Simulation summary

Compound	Space group	Case	Functional	Result	experiment
vanadium borate (VBO3)	R-3c, #167	on the lattice of AlBO3	DFT-LDA	density of states within about 0.2 eV of the Fermi level 0.345 states/eV per atom; spin polarisation near the Fermi level 100 %; largest spin moment on one atom 1.847 μB	-
CsRbSnClI5	Imm2	-	r2SCAN meta-GGA	energy of formation -1.3 eV per atom	-
thenardite (sodium sulfate)	Fddd, #70	-1.5% biaxial strain in the (001) plane	DFT (PBEsol)	volume 12 Å³ per atom	unstrained Na2SO4 (Fddd): volume 12.67 Å³/atom (diffraction)
cubic perovskite PbSnO3	Pm-3m	-	PBEsol0	calculated band gap 3.3 eV	PbSnO3 (Fd-3m): band gap 2.8 eV (powder, UV-vis diffuse reflectance)
InBPAs	R3m, #160	at 5 GPa	PET-OMat-S+D3(BJ) (machine-learned potential)	volume 17 Å³ per atom	-
Ta3NiSi4	Pm	-	DFT (PBEsol)	density 10.30 g/cm³; mean distance to the nearest neighbour 2.400 Å; lattice constant a 4.892 Å; lattice constant b 3.741 Å; lattice constant c 6.388 Å; β of the conventional cell 100.2 °	-
Cu6InSn	P4/mmm, #123	-	MACE-MPA-0 (machine-learned potential)	elastic constant C44 49.49 GPa; Poisson's ratio (Hill average) 0.342; longitudinal speed of sound in a polycrystal 4.292 km/s; transverse speed of sound in a polycrystal 2.103 km/s; elastic Debye temperature 289.0 K	-
tantalum carbide (TaC)	P6_3/mmc, #194	-	optB86b-vdW	volume 13 Å³ per atom	TaC (Fm-3m): volume 11.04 Å³/atom (diffraction)